In the lab, Te (hexagonal (trigonal) tellurium, P3121) at ambient pressure shows a highest zone-centre phonon of 141.1 cm⁻¹ (Raman). When Te-I (P = 1.5 GPa) is calculated with PBE+D3(BJ) (remark: without LO-TO splitting), the highest-frequency Γ mode without LO–TO splitting is 128 cm^-1.
We ran PBEsol on Co₃Pt intermetallic (Pm3̄m) (P = 20 GPa) (remark: without LO-TO splitting) and found that its highest-frequency Γ mode without LO–TO splitting is 273 cm^-1.
When cadmium mercury selenide (Cd₂HgSe₃) (I4̄m2) is calculated with Stillinger-Weber (force field) (remark: without LO-TO splitting), the highest-frequency Γ mode without LO–TO splitting is 252 cm^-1.
When Ti₂MoW₃Al₁₀ intermetallic (P4mm) is calculated with PET-MAD-S 1.6 (machine-learned potential) (remark: without LO-TO splitting), the highest-frequency Γ mode without LO–TO splitting is 384 cm^-1.
When ordered W₀.₅Mo₀.₅S₂ (P6̄m2) (under uniaxial strain of +1% in the [112̄0] direction) is calculated with PET-OMAD-S+D3(BJ) (machine-learned potential) (remark: without LO-TO splitting), the highest-frequency Γ mode without LO–TO splitting is 465 cm^-1.
When L12 PdAu3 (Pm-3m) (+1.5% uniaxial strain along [001]) is calculated with PET-OMat-S (machine-learned potential) (remark: without LO-TO splitting), the highest-frequency Γ mode without LO–TO splitting is 158 cm^-1.
We ran PBE on LiMgAuSn intermetallic (F4̄3m) (remark: without LO-TO splitting) and found that its highest-frequency Γ mode without LO–TO splitting is 335 cm^-1.
When unstrained ZnGeN2 (Pna21) is measured, the highest zone-centre phonon is 785.9 cm⁻¹ (single crystal, polarized micro-Raman). When ZnGeN₂ (P3m1) (constrained to the ZnSiN₂ lattice) is calculated with SevenNet-l3i5 (machine-learned potential) (remark: without LO-TO splitting), the highest-frequency Γ mode without LO–TO splitting is 797 cm^-1.
When rock-salt YbO is calculated with LDA (remark: without LO-TO splitting), the highest-frequency Γ mode without LO–TO splitting is 327 cm^-1.
We ran MACE-MPA-0+D3(BJ) (machine-learned potential) on lanthanum yttrium lutetium oxide (LaY₂LuO₆) (Pm) (remark: without LO-TO splitting) and found that its highest-frequency Γ mode without LO–TO splitting is 567 cm^-1.
When Ge2Si (C2/m) (at 8 GPa) is calculated with LDA (remark: without LO-TO splitting), the highest-frequency Γ mode without LO–TO splitting is 519 cm^-1.
We ran LDA on InBSb2 (R3m) (remark: without LO-TO splitting) and found that its highest-frequency Γ mode without LO–TO splitting is 531 cm^-1.
When sodium potassium oxide (NaKO) (F4̄3m) is calculated with PBE (remark: without LO-TO splitting), the highest-frequency Γ mode without LO–TO splitting is 244 cm^-1.
We ran PET-OMat-S (machine-learned potential) on Ta3Nb4N7 (I4mm) (remark: without LO-TO splitting) and found that its highest-frequency Γ mode without LO–TO splitting is 577 cm^-1.
When TiSi₂O₆ (C222) is calculated with PBE (remark: without LO-TO splitting), the highest-frequency Γ mode without LO–TO splitting is 1130 cm^-1.
When magnesium cadmium zinc sulfide (MgCd₂ZnS₄) (P3m1) (under uniaxial strain of -1.2% in the [112̄0] direction) is calculated with PBEsol (remark: without LO-TO splitting), the highest-frequency Γ mode without LO–TO splitting is 375 cm^-1.
In the lab, Si0.5Ge0.5 (diamond-type random alloy, Fd-3m) shows a highest zone-centre phonon of 490 cm⁻¹ (film, 300 K, Raman scattering). We ran GFN1-xTB (tight binding) on zinc-blende Si₀.₅Ge₀.₅ (ε_biax = -2.25% in the (001) plane, all other strains zero) (remark: without LO-TO splitting) and found that its highest-frequency Γ mode without LO–TO splitting is 363 cm^-1.
We ran optB88-vdW on zinc tin nitride (ZnSnN₂) (R3̄m) (constrained to the ZnGeN₂ lattice) (remark: without LO-TO splitting) and found that its highest-frequency Γ mode without LO–TO splitting is 657 cm^-1.
We ran PBEsol on In4TeSe2S (Fmm2) (remark: without LO-TO splitting) and found that its highest-frequency Γ mode without LO–TO splitting is 288 cm^-1.
In the lab, unstrained H4NF (P63mc) shows a highest zone-centre phonon of 2876 cm⁻¹ (powder, Raman spectroscopy). When wurtzite H₄NF (applied [11̄00]–[0001] shear of +4.5%) is calculated with PBE (remark: without LO-TO splitting), the highest-frequency Γ mode without LO–TO splitting is 3084 cm^-1.
In experiments on unstrained MgF2 (P42/mnm), the highest zone-centre phonon is 515 cm⁻¹ (polarized Raman scattering at room temperature). We ran PBE on rutile MgF₂ (under biaxial strain of +1.5% in the (001) plane) (remark: without LO-TO splitting) and found that its highest-frequency Γ mode without LO–TO splitting is 475 cm^-1.
We ran PBEsol on titanium tantalum carbide (TiTaC₂) (P4/mmm) (remark: without LO-TO splitting) and found that its highest-frequency Γ mode without LO–TO splitting is 643 cm^-1.
When strontium copper gold antimonide (SrCu₃AuSb₂) (R3m) is calculated with MACE-MPA-0 (machine-learned potential) (remark: without LO-TO splitting), the highest-frequency Γ mode without LO–TO splitting is 167 cm^-1.
In the lab, unstrained PbS (Fm-3m) shows a highest zone-centre phonon of 65.04 cm⁻¹ (300 K, zone-centre TO phonon). We ran PET-OMat-S (machine-learned potential) on galena (PbS) (ε_biax = +1% in the (001) plane, all other strains zero) (remark: without LO-TO splitting) and found that its highest-frequency Γ mode without LO–TO splitting is 38 cm^-1.